Computed values

With optB86b-vdW, we obtain for BaAl2PtSi (I4mm) (on the lattice of BaMg2PtSi) a computed band gap of 0.00 eV.

With DFT-HSE06, we obtain for MgLaCuP2 (magnesium lanthanum copper phosphide) (P3m1, no. 156) (-2.4% biaxial strain parallel to (11-20)) a computed band gap of 1.10 eV.

With DFT-HSE06, we obtain for ZrSi (P21/m) a computed band gap of 0.00 eV. When ZrSi (phase not stated) is measured, the band gap is 0 eV (metallic, no gap).

With HSE12s, we obtain for ordered Ba0.5Sr0.5Ag2GeSi (Amm2, no. 38) a computed band gap of 0.00 eV.

Calculations on full-Heusler TaFe2Al (Fm-3m, no. 225) (under 8 GPa pressure) with LC-ωPBE yield a computed band gap of 6.43 eV.

With optB88-vdW, we obtain for B1 La1 S3 (C2/m, no. 12) a computed band gap of 1.97 eV. In experiments on B1 La1 S3 (Pna21), the band gap is 2.9 eV (powder, diffuse reflectance).

With DFT-HSE06, we obtain for Ge1 O4 Zr1 (I41/amd, no. 141) (+0.5% biaxial strain parallel to (001)) a computed band gap of 6.29 eV.

With M08-SO, we obtain for InAlS3 (indium aluminum sulfide) (R3m, no. 160) a computed band gap of 5.01 eV.